Benchmark for Ca2In (Pnma)

Volume
- experiment: 32.53 Å³/atom (diffraction)
- calculated, DFT (LDA): 29.58 Å³/atom
- calculated, PET-MAD-S 1.6 (machine-learned potential): 32.01 Å³/atom
- calculated, DFT-PBE: 32.43 Å³/atom
- calculated, PET-OMat-S (machine-learned potential): 32.52 Å³/atom
- calculated, r²SCAN+rVV10: 31.62 Å³/atom
- calculated, DFT-r2SCAN: 32.12 Å³/atom
- calculated, DFT-PBEsol: 30.84 Å³/atom
- calculated, optB88-vdW: 31.46 Å³/atom
- calculated, PET-OMAD-S (machine-learned potential): 30.71 Å³/atom